Calculated properties

| Compound | Space group | System | Method | Result | measured |
|---|---|---|---|---|---|
| In₅PAs₃Sb | Cm | - | r2SCAN meta-GGA | a-axis lattice constant 14.43 Å; lattice constant b 4.357 Å; c lattice constant 10.66 Å | - |
| In4NP2Sb | P-4m2 | Ge substituting for P, 1 in 8 | DFT (PBE) | a-axis lattice constant 4.161 Å; c lattice constant 11.89 Å; doped-site bond distance d_avg, averaged over the 4 nearest neighbours 2.590 Å; volume change per atom 0.775 % | - |
| Zr₄CN₃ | Cmmm | S replacing N (S_N) (site 2 of 2), substituted fraction x = 1/12 | DFT (PBE) | a-axis lattice constant 6.610 Å; lattice constant b 9.346 Å; c lattice constant 3.295 Å; doped-site bond distance d_avg, averaged over the 6 nearest neighbours 2.490 Å; volume change per atom 2.942 % | - |
| lonsdaleite (carbon) | P6₃/mmc | - | DFT (PBEsol) | a-axis lattice constant 2.497 Å; c lattice constant 4.158 Å; D_calc 3.554 g/cm³; avg. NN distance r_NN 1.533 Å; shortest distance between non-H atoms 1.533 Å | a = 2.49, c = 4.144 Å (diffraction); C (hexagonal diamond (lonsdaleite, 2H), P63/mmc): density 3.52 g/cm³ (theoretical density from lattice constants) |
| TaNb3AsP3 | Cm | O substituting for P (site 3 of 3), 1 in 9 | r2SCAN meta-GGA | a-axis lattice constant 11.93 Å; lattice constant b 3.310 Å; c lattice constant 6.723 Å; doped-site bond distance d_avg, averaged over the 6 nearest neighbours 2.441 Å; volume change per atom -2.296 % | - |
| In3GaSe2S2 | P3m1 | Br substituting for S (site 2 of 2), 1 in 8 | PBE+D3(BJ) | a-axis lattice constant 3.912 Å; c lattice constant 16.26 Å; doped-site bond distance d_avg, averaged over the 3 nearest neighbours 2.857 Å; volume change per atom 1.474 % | - |
| AuCuAl4 | Cccm | - | DFT (PBEsol) | a-axis lattice constant 5.034 Å; lattice constant b 8.746 Å; c lattice constant 8.628 Å | - |
| ordered Si₃.₅Ge₁.₅C₂ | Imm2 | - | DFT (PBEsol) | a-axis lattice constant 3.187 Å; lattice constant b 25.10 Å; c lattice constant 4.824 Å | - |
| ordered Cd₀.₂₅Zn₀.₇₅O | P3m1 | - | DFT-LDA | a-axis lattice constant 3.247 Å; c lattice constant 10.78 Å | - |
| antimony telluride (Sb₂Te₃) | R3̄m | ε_biaxial = -1%, strain plane (0001) | PBE+D3(BJ) | a-axis lattice constant 4.229 Å; c lattice constant 30.55 Å | unstrained Sb2Te3 (tellurantimony, tellurobismuthite type, R-3m): a = 4.25, c = 30.4 Å |
| ThCr2Si2-type BaRh₂As₂ | I4/mmm | - | r2SCAN meta-GGA | a-axis lattice constant 4.054 Å; c lattice constant 13.03 Å | a = 4.053, c = 12.77 Å (tetragonal ThCr2Si2 type, single crystal X-ray diffraction) |
| HfTiCu₂Ge₂ | I4mm | - | DFT (PBEsol) | a-axis lattice constant 3.683 Å; c lattice constant 13.21 Å; D_calc 9.245 g/cm³; avg. NN distance r_NN 2.551 Å; shortest nearest-neighbor distance 2.491 Å | - |
| Ag₆AlSn | Pmm2 | - | DFT (PBE) | a-axis lattice constant 4.751 Å; lattice constant b 6.008 Å; c lattice constant 5.127 Å | - |
| Ti₃VO₈ | Pm | - | DFT (PBE) | a-axis lattice constant 5.943 Å; lattice constant b 3.746 Å; c lattice constant 9.034 Å | - |
| CoFe | Pm-3m | - | DFT (PBEsol) | a-axis lattice constant 2.797 Å; D_calc 8.707 g/cm³; avg. NN distance r_NN 2.423 Å; shortest nearest-neighbor distance 2.423 Å | a = 2.85 Å (simple cubic), density 8.23 g/cm³ (wairauite, calculated from X-ray cell) |
| ordered GaSe₀.₇₅S₀.₂₅ | P3m1 | I replacing Se (I_Se) (site 1 of 3), substituted fraction x = 1/12 | PBE+D3(BJ) | a-axis lattice constant 3.757 Å; c lattice constant 15.87 Å; doped-site bond distance d_avg, averaged over the 3 nearest neighbours 2.828 Å; volume change per atom 1.443 % | - |
| vanadyl arsenate (VAsO₅) | Pmn2₁ | Mo replacing As (Mo_As), substituted fraction x = 1/4 | PBE+D3(BJ) | a-axis lattice constant 3.579 Å; lattice constant b 4.361 Å; c lattice constant 11.50 Å; doped-site bond distance d_avg, averaged over the 5 nearest neighbours 1.910 Å; volume change per atom -2.422 % | - |
| Hf₂ZrTiO₈ | I4̄2m | - | DFT (PBEsol) | a-axis lattice constant 4.996 Å; c lattice constant 10.34 Å | - |
| tetragonal tungsten disilicide | - | ε_biaxial = +1%, strain plane (001) | DFT (PBE) | a-axis lattice constant 3.261 Å; c lattice constant 7.842 Å | unstrained WSi2 (C11b, I4/mmm): a = 3.2, c = 7.81 Å |
| CoNiSi₄ | R3̄m | Pt replacing Co (Pt_Co), substituted fraction x = 1/4 | DFT (PBE) | a-axis lattice constant 3.854 Å; c lattice constant 18.88 Å; doped-site bond distance d_avg, averaged over the 8 nearest neighbours 2.459 Å; volume change per atom 3.837 % | - |
| Si2CGe | Pmn21 | Ga substituting for Si (4-fold site), 1 in 16 | DFT (PBEsol) | a-axis lattice constant 3.125 Å; lattice constant b 7.460 Å; c lattice constant 4.953 Å; mean nearest-neighbor distance d_NN of the dopant site 2.053 Å; volume change per atom -2.107 % | - |
| kotulskite (palladium monotelluride) | P6₃/mmc | - | DFT (PBEsol) | a-axis lattice constant 4.177 Å; c lattice constant 5.623 Å | a = 4.152, c = 5.671 Å (NiAs-type hexagonal, powder X-ray diffraction) |
| ordered PbSe₀.₅Te₀.₅ | R3̄m | - | DFT (PBEsol) | a-axis lattice constant 4.434 Å; c lattice constant 21.71 Å | - |
| PbFCl | P6₃/mmc | - | DFT (PBE) | a-axis lattice constant 4.250 Å; c lattice constant 8.322 Å | - |
| Sc2In3AlN6 | Pm | Ga substituting for In (site 2 of 3), 1 in 6 | r2SCAN meta-GGA | a-axis lattice constant 5.499 Å; lattice constant b 3.196 Å; c lattice constant 7.866 Å; doped-site bond distance d_avg, averaged over the 6 nearest neighbours 2.308 Å; volume change per atom -0.504 % | - |
| SnGe₃Si₂N₈ | Pm | - | DFT (PBEsol) | a-axis lattice constant 7.968 Å; lattice constant b 3.076 Å; c lattice constant 8.070 Å | - |
| ordered Ge₀.₂₅Si₀.₇₅O₂ | Pmmm | - | DFT (PBEsol) | a-axis lattice constant 2.744 Å; lattice constant b 6.027 Å; c lattice constant 6.051 Å | - |
| TaWMo₂ | P2/m | Ti replacing W (Ti_W), 12.5% Ti substitution | r2SCAN meta-GGA | a-axis lattice constant 2.779 Å; lattice constant b 4.483 Å; c lattice constant 5.294 Å; doped-site bond distance d_avg, averaged over the 8 nearest neighbours 2.776 Å; volume change per atom -0.028 % | - |
| tungsten mononitride (WN) | P6₃/mmc | - | DFT (PBEsol) | a-axis lattice constant 2.823 Å; c lattice constant 5.751 Å; D_calc 16.55 g/cm³; avg. NN distance r_NN 2.173 Å; shortest nearest-neighbor distance 2.173 Å | WN (hexagonal, P-6m2): density 15940 kg/m³ |
| ordered Cd₀.₅Zn₀.₅S | P3m1 | - | r2SCAN meta-GGA | a-axis lattice constant 3.966 Å; c lattice constant 6.580 Å; D_calc 4.483 g/cm³; avg. NN distance r_NN 2.388 Å; shortest nearest-neighbor distance 2.326 Å | - |
| PdAs2 | Pa-3 | - | DFT (PBE) | a-axis lattice constant 6.075 Å | a = 5.98 Å (pyrite) |
| Pt₂SSe₂Te | P3m1 | Br replacing S (Br_S), substituted fraction x = 1/4 | PBE+D3(BJ) | a-axis lattice constant 3.817 Å; c lattice constant 9.798 Å; doped-site bond distance d_avg, averaged over the 3 nearest neighbours 2.705 Å; volume change per atom 2.676 % | - |